Calculations on LaAg2Sn2 in I4/mmm with DFT-HSE06 yield a theoretical electronic band gap of 0.0 eV.
With AM05, we obtain for In3AlP2As2 in P3m1 a theoretical electronic band gap of 0.3 eV.
With DFT (LDA), we obtain for Ni8Sn in I4/mmm ((001) biaxial strain, ε = +3%) a theoretical electronic band gap of 0.0 eV.
With DFT-r2SCAN, we obtain for TaNb2Cr2Mo in Cmmm (-1.2% biaxial strain in the (010) plane) a theoretical electronic band gap of 0.0 eV.
With DFT-HSE06, we obtain for HfScPdAu3 in Imm2 a theoretical electronic band gap of 0.0 eV.
Calculations on BaAuSi2P3 in P21/m with HSEsol yield a theoretical electronic band gap of 1.4 eV.
With DFT-HSE06, we obtain for Ca2PdAu in Amm2 a theoretical electronic band gap of 0.0 eV.
Calculations on Sn2GeSiO8 in Imm2 with mBEEF yield a theoretical electronic band gap of 2.4 eV.
Calculations on Zn2SnGeN4 in I-4 (+0.5% [001] uniaxial strain) with mBJ yield a theoretical electronic band gap of 1.9 eV.
Calculations on Mg2AuGaSe4 in I-42m (at 2 GPa) with DFT-PBEsol yield a theoretical electronic band gap of 0.9 eV.
With HSE06+D3(BJ), we obtain for GeSiC2 in P-6m2 (-1% uniaxial strain along [11-20]) a theoretical electronic band gap of 2.1 eV.
Calculations on SrCuPdGa2 in I-4m2 with DFT-r2SCAN yield a theoretical electronic band gap of 0.0 eV.
Calculations on CuAgGe4P6 in Cm with DFT-PBEsol yield a theoretical electronic band gap of 0.0 eV.
With GW (G₀W₀@HSE06), we obtain for Ba2LaTaO6 in R-3 a theoretical electronic band gap of 5.6 eV.
With DFT-r2SCAN, we obtain for Mg2PN3 in Cmc21 (-0.5% [001] uniaxial strain) a theoretical electronic band gap of 4.3 eV. Experiment gives unstrained Mg2PN3 (Cmc21) an optical gap of 5.0 eV (at an unstated temperature, by diffuse reflectance spectroscopy).
Calculations on RuPt in Pm-3m with GW (G₀W₀@PBEsol) yield a theoretical electronic band gap of 0.0 eV.
Calculations on Sn6S2SeTe3 in C2/m (on the lattice of Pb6S2SeTe3) with HISS+SOC yield a theoretical electronic band gap of 0.3 eV.
Calculations on NaSnIrH6 in P3m1 (at the lattice parameters of NaPbIrH6) with DFT-PBEsol yield a theoretical electronic band gap of 1.2 eV.
Calculations on Mg4ZnO5 in R-3m ((0001) biaxial strain, ε = +1.6%) with r2SCANh yield a theoretical electronic band gap of 5.0 eV.
Calculations on Ni2AuGa in P4/mmm (ε_biax = +2.4% in the (001) plane, all other strains zero) with r2SCAN+rVV10 yield a theoretical electronic band gap of 0.0 eV.
With vdW-DF-cx, we obtain for AlInSi2O7 in C2 a theoretical electronic band gap of 3.3 eV.
With GW (G₀W₀@r2SCAN), we obtain for Ge3Si5 in I-42m a theoretical electronic band gap of 1.0 eV.
Calculations on NaZnSeH in R-3m ((11-20) biaxial strain, ε = -1.5%) with M06-SX yield a theoretical electronic band gap of 3.7 eV.
With DFT-HSE06, we obtain for Au2Ge2BiSb in Pm (-0.5% uniaxial strain along [001]) (remark: doubtful: it relaxed to a cell whose proportions differ from the given one's by over 8%) a theoretical electronic band gap of 0.0 eV.